Task: estimate the r²SCAN result for Ca5Al2Sn5 (C2/m).
Answer: reflectivity for light of wavelength 450 nm 56 %, reflectivity for light of wavelength 550 nm 55 %, reflectivity for light of wavelength 633 nm 53 % and reflectivity for light of wavelength 650 nm 53 %

Task: estimate the HSE06 result for orthorhombic gadolinium chromite.
Answer: calculated band-gap energy 4.40 eV
Measurements on it find a band gap of 3.21 eV (powder, UV-Vis diffuse reflectance).

Q: What does r²SCAN give for Zr6CoGa2H10 (P-62c)?
A: The total magnetic moment per atom is 0.00 μB/atom.

Task: estimate the r2SCAN+U+rVV10 result for Cs3BaMn2Br9 (P-3m1).
Answer: minimum manganese–bromine bond distance d_min 2.65 Å, minimum barium–bromine bond distance d_min 3.09 Å and minimum cesium–bromine bond distance d_min 3.82 Å

Q: What does r²SCAN give for CaZnGe2O6 (C2/c)?
A: The calculated minimum vertical gap between the valence and conduction bands is 3.70 eV.

Task: estimate the r2SCAN shifted to the HSE06 gap result for BaCaZr2O6 (Cmmm).
Answer: long-wavelength limit of the optical refractive index n∞ 2.01, electronic dielectric constant 4.06, refractive index at 589 nm 2.05, birefringence Δn at long wavelengths 0.021, birefringence Δn at 589 nm 0.022 and Abbe value 36

Task: estimate the r2SCAN+rVV10 result for SnSb2Te4 (Cmcm).
Answer: n(Te 5s) per atom summed over filled states 1.8, Te 5s-band center vs. EF (occupied states) -11.15 eV, n(Te 5p) per atom summed over filled states 4.3 and Te 5p-band center vs. EF (occupied states) -2.61 eV

Q: What does r2SCAN+U give for Mn5Si4O14 (P-1)?
A: The calculated minimum vertical gap between the valence and conduction bands is 0.97 eV.